* Au3Sn (Pm-3m): PET-OMat-S (machine-learned potential) (remark: without LO-TO splitting) top zone-centre optical mode 105 cm-1
* hexagonal diamond Si (P6_3/mmc, no. 194), under uniaxial strain of -1% in the [1-100] direction: modified Tersoff (force field) (remark: without LO-TO splitting) top zone-centre optical mode 630 cm-1 [experiment: unstrained Si (4-layer polytype, P63/mmc): highest zone-centre phonon 516 cm⁻¹ (powder, Raman at room temperature)]